Crystal; Symmetry; System; Method; ΔHf [eV per atom]; measured
pekovite (SrSi₂B₂O₈); -; spin polarisation off; r²SCAN; -3.0; -
LiMnO₂; I4₁/amd, #141; -; r²SCAN+U; -2.1; LiMnO2 (Pmmn): formation enthalpy -839.4 kJ/mol (powder, 300 K)